DFT results

According to DFT-r2SCAN, Mg4Zn in I4/m has a volume of 20 Å³ per atom.

At the r²SCAN+rVV10 level, C10H11Cl2N3Pd in P-1 shows a volume of 11 Å³ per atom.

According to r²SCAN+rVV10, BaAg2SbCl8 in P-1 has a volume of 28 Å³ per atom.

According to DFT-r2SCAN, Ta3VMo8 in Immm has a volume of 16 Å³ per atom.

At the DFT-r2SCAN level, Ti10BSb6 in P-31m shows a volume of 18 Å³ per atom.

According to DFT-r2SCAN, Sc2Co in I4/mcm has a volume of 19 Å³ per atom. In experiments on it, the volume is 19.04 Å³/atom (diffraction).

At the r²SCAN+rVV10 level, Ba4AlP4 in P42/nmc shows a volume of 31 Å³ per atom.

According to r²SCAN+rVV10, C19H13ClF2N2O2 in P-1 has a volume of 10 Å³ per atom.

At the DFT-r2SCAN level, Fr4OsO6 in R-3c shows a volume of 24 Å³ per atom.

According to DFT-r2SCAN, TaRh3 in R-3m has a volume of 14 Å³ per atom. In the lab, TaRh3 (Pm-3m) shows a volume of 14.38 Å³/atom (diffraction).

At the DFT-r2SCAN level, Ru4Al3B2 in P4/mmm shows a volume of 12 Å³ per atom.

At the r²SCAN+rVV10 level, Fr3Ca2I7 in I4/mmm shows a volume of 49 Å³ per atom.

According to r²SCAN+rVV10, CuC10N2H6I4Cl2 in P-1 has a volume of 17 Å³ per atom. Measurements on it find a volume of 18.06 Å³/atom (293 K, diffraction).

According to DFT-r2SCAN, Ca2Co5C4 in Fmmm has a volume of 11 Å³ per atom.

According to DFT-r2SCAN, YFe2Al2B in P4/mmm has a volume of 15 Å³ per atom.

At the r²SCAN+rVV10 level, RbNa2Tl3I6 in C2/m shows a volume of 40 Å³ per atom.